Calculations on F at the O position in rutile SnO2 [P4_2/mnm] (under +3% of biaxial strain in the (001) plane, 12.5% F) with PBE+D3 yield a calculated electronic gap between occupied and empty levels of 0.000 eV.

Calculations on Al7InP2As2Sb4 [Cm] with DFT-PBEsol yield an average distance between In and its 4 nearest neighbours of 2.656 Å and an average distance between Al and its 4 nearest neighbours of 2.551 Å.

With DFT-PBE, we obtain for Fe2O3 [R-3c] a cell parameter a of 4.772 Å, a unit cell dimension c of 13.31 Å, a mass per unit volume of 6.061 g/cm³, an average nearest-neighbour interatomic distance of 1.895 Å and a minimum nearest-neighbour distance of 1.895 Å. Experiment gives it a = 5.035, c = 13.747 Å (diffraction) and a density of 5.26 g/cm³ (α (hematite)).

Calculations on fcc Co with DFT-PBE yield a density of states N(E) averaged over approximately E_F ± 0.2 eV of 1.120 states/eV per atom, an average Fermi velocity of 3.812 10⁵ m/s, a degree of spin polarisation around E_F of -73.31 % and a maximum site-projected spin moment of 1.673 μ_B. As measured, Co (cubic close-packed (fcc), nanocrystalline, Fm-3m) has an ordered moment of 1.8 μB (film, 21.6 nm, for Co, 300 K, SQUID magnetometry).

With BLYP+D3, we obtain for In at the Cd position (next to 3 S and 1 Se) in Cd2SSe [P3m1] (1 in 18) (remark: doubtful: it includes the strain energy of another functional's geometry) a substitution energy of 0.39 eV.

With DFT-PBE, we obtain for Pt4SiGe3 [Pm] a mass per unit volume of 12.91 g/cm³, an average nearest-neighbour interatomic distance of 2.490 Å, a cell parameter a of 5.802 Å, a lattice parameter b of 3.697 Å, a unit cell dimension c of 6.155 Å and an interaxial angle β in the conventional cell of 90.17 degrees.

Calculations on a 2D sheet of 2H-WS2 (2 layers) with DFT-PBEsol yield a valence band maximum below the vacuum level of 5.39 eV. In the lab, WS2 (R3m) shows an ionisation energy of 5.74 eV (film, 1 layer).

Calculations on AlSb(110) surface [F-43m] (17.6 Å film) with DFT (LDA) yield an electron affinity (EA) of 4.30 eV. Measurements on it find an electron affinity of 3.6 eV ((110) face, photoelectric threshold minus the band gap).

Calculations on a neutral Zr vacancy (site 2 of 3) in Zr3PtS4Te4 [Pm] (24-atom cell) with DFT (LDA) yield a density of states N(E) averaged over approximately E_F ± 0.4 eV of 0.325 states/eV per atom.

With MACE-MPA-0 (machine-learned potential), we obtain for Ga at the Si position in TiGeSi [F222] (1 in 12) a substitution energy of 0.25 eV.

With TPSS, we obtain for a neutral Ga vacancy in a sheet of InGaSe2 (32-atom cell) a total spin magnetic moment of the cell of 1 μ_B and a maximum site-projected spin moment of 0.041 μ_B.

With DFT-PBEsol, we obtain for a neutral Nb vacancy in Li2NbBiO6 [R-3] (40-atom cell) a calculated largest gap near E_F of 0.300 eV and a calculated electronic gap between occupied and empty levels of 0.059 eV.